Computed values

tetragonal Mg2Ru2Sn(100) surface (space group P4/mbm, #127), 6.6 Å film
functional: MACE-MPA-0 (machine-learned potential)
E_surf: 1.32 J/m2

tetragonal Pd2RhV2(110) surface (space group I4/mmm, #139), 5.7 Å film
functional: r2SCAN+SOC
work function φ: 4.66 eV

Hf6ReW2Pt3 (space group Cmmm)
functional: PET-OMat-S (machine-learned potential)
incompressibility: 179 GPa

PtTe5 (space group P2/m)
functional: SevenNet-l3i5 (machine-learned potential)
formation energy from the elements: -0.19 eV per atom

orthorhombic IrO5W (space group Amm2, #38), N_O center (next to 2 W), 2.86% N
functional: PBEsol
DOS near EF (about ±0.4 eV): 0.256 states/eV per atom

monoclinic CdHgSSe (space group Cm, #8)
functional: M05
calculated width of the largest electronic gap close to EF: 2.017 eV
calculated E_gap (HOMO-LUMO): 2.017 eV

cubic AgPdSr2 (space group Fm-3m, #225)
functional: rev-vdW-DF2
DOS near EF (about ±0.2 eV): 0.511 states/eV per atom
Fermi velocity averaged over the Fermi surface: 6.206 10⁵ m/s

monoclinic Hf3S9TeZr2 (space group Cm, #8), 2D sheet, 1 layer
functional: rVV10
ionisation energy: 5.37 eV

trigonal AgAuIn (space group P3m1, #156), Pb_In center (site 4 of 4), 1 in 16
functional: LDA
DOS near EF (about ±0.4 eV): 0.294 states/eV per atom

tetragonal Cr4V5Zn(101) surface (space group P4/mmm, #123), 11.4 Å film
functional: r2SCAN
E_surf: 3.07 J/m2

tetragonal Ca2GaSr (space group P4/mmm, #123)
functional: PBEsol
incompressibility: 22 GPa

monoclinic Li3Na2O5Sb (space group Cm, #8)
functional: N12
excess enthalpy over a mechanical mixture of C2/m Li5SbO5 and C2/m Na5SbO5: 58.54 meV per atom

monoclinic BrISc (space group P21/m, #11), S_Br center, 1 in 8
functional: r2SCAN+D3(BJ)
DOS near EF (about ±0.4 eV): 0.676 states/eV per atom

monoclinic C8Ta5Zr3 (space group C2/m, #12), neutral V_C center (site 1 of 4), 48-atom cell
functional: optPBE-vdW
DOS near EF (about ±0.4 eV): 0.266 states/eV per atom

trigonal MnPPd (space group P31m, #157), neutral V_P center (3-fold site), 27-atom cell, from the pure elements
functional: SCAN
remark: doubtful: it includes the strain energy of another functional's geometry
ΔEf: 1.13 eV

tetragonal B2La2N3Ni2Y(100) surface (space group I4/mmm, #139), 7.3 Å film
functional: HSE06
remark: doubtful: it includes the strain energy of another functional's geometry
E_surf: 1.52 J/m2

Ti4MnAu3 (space group P4/mmm)
functional: AM05
remark: doubtful
formation energy from the elements: -0.40 eV per atom

cubic CdF6NiRb2 (space group Fm-3m, #225)
functional: B1WC
remark: not the ground state
atomic volume: 15.0 Å³/atom

orthorhombic cesium lead bromide(100) surface (space group Cmcm, #63), 6.7 Å film
functional: r2SCAN
conduction band minimum below the vacuum level: 2.64 eV

trigonal Al2HfTi3 (space group P-3m1, #164), Pb_Al center, 1 in 12
functional: PBEsol
ΔE_sub: 0.70 eV

hexagonal CSeY2 (space group P63/mmc, #194), neutral V_C center, 32-atom cell
functional: HSE06
remark: doubtful: the k-mesh, or the interpolation on it, may be too coarse
calculated width of the largest electronic gap close to EF: 0.450 eV

rhombohedral LaGaO3 (space group R-3c)
functional: r2SCAN
cell parameter a: 5.531 Å
cell length c: 13.35 Å
ρ: 7.229 g cm⁻³
⟨dNN⟩: 2.066 Å
mean interatomic distance between gallium and its 6 nearest neighbouring atoms: 1.975 Å
lab value: a = 5.579, c = 13.54 Å (high-temperature, LaAlO3 type, high-temperature phase, hexagonal axes); LaGaO3 (perovskite, Pnma): density = 7.208 g/cm³ (from unit-cell volume)

trigonal Al4AsP2Sb (space group P3m1, #156), neutral V_Al center (next to 1 As and 3 Sb), 72-atom cell
functional: r2SCAN
average outward relaxation of the first-neighbor shell around the defect: -0.333 Å
maximum change in position of a host atom: 0.411 Å

tetragonal Ag4BrCl3 (space group I-42m, #121), Se_Cl center (site 2 of 2), 1 in 12
functional: PET-OMat-S (machine-learned potential)
ΔE_sub: 1.52 eV

tetragonal F8Fe2Mn(110) surface (space group I-42m, #121), 10.0 Å film
functional: BEEF-vdW
remark: not the ground state
work function φ: 7.31 eV

orthorhombic AlCaZn(100) surface (space group Imm2, #44), 6.8 Å film
functional: HSE06
work function φ: 3.55 eV

monoclinic Ga4GeN6Zn (space group Cm, #8), Si_Ga center (site 1 of 2), 1 in 12
functional: PET-OMat-S (machine-learned potential)
ΔE_sub: -0.61 eV

monoclinic GePt5 (space group C2/m, #12), neutral V_Pt center (next to 2 Ge and 10 Pt), 36-atom cell
functional: r2SCAN
DOS near EF (about ±0.4 eV): 0.730 states/eV per atom

rhombohedral Ca2Rh3Zn (space group R-3m, #166), neutral V_Zn center, 24-atom cell
functional: BEEF-vdW
DOS near EF (about ±0.4 eV): 0.957 states/eV per atom

orthorhombic Hf2PtRe (space group Cmmm, #65)
functional: HSE06
DOS near EF (about ±0.4 eV): 0.368 states/eV per atom

tetragonal LaMnP2Ru (space group I-4m2, #119)
functional: PBEsol+DMFT
highest long-lived on-site d-electron moment in the paramagnetic (PM) phase: 0.424 Bohr magnetons
largest instantaneous d-shell magnetic moment: 1.957 Bohr magnetons
quasi-particle mass in units of the bare band mass: 1.301

Sr2GeSe4 (space group Ama2), Bi substituting for Se (3-fold site), 1 in 16
functional: HISS
calculated width of the largest electronic gap close to EF: 1.194 eV
calculated E_gap (HOMO-LUMO): 1.194 eV
net magnetic moment of the simulation cell (spin only): 1 Bohr magnetons
highest spin magnetic moment among all atomic sites: 0.316 Bohr magnetons
lab value: undoped Sr2GeSe4 (Ama2): band gap = 2.0 eV (optical)